K2OsO2Cl4 (I4/mmm): calculated and measured properties

Volume
- calculated, MS0: 24.09 Å³/atom
- calculated, SevenNet-l3i5 (machine-learned potential): 25.36 Å³/atom
- calculated, DFT (PBEsol): 23.29 Å³/atom
- calculated, DFT (r2SCAN): 23.68 Å³/atom
- calculated, DFT (LDA): 20.82 Å³/atom
- calculated, r²SCAN+D3(BJ)-ATM: 22.92 Å³/atom
- calculated, rev-vdW-DF2: 22.94 Å³/atom
- calculated, r²SCAN+rVV10: 22.49 Å³/atom
- calculated, DFT (PBE): 25.56 Å³/atom
- calculated, hybrid DFT (HSE06): 24.98 Å³/atom
- calculated, MACE-MPA-0+D3(BJ) (machine-learned potential): 25.03 Å³/atom
- lab: 23.76 Å³/atom (diffraction)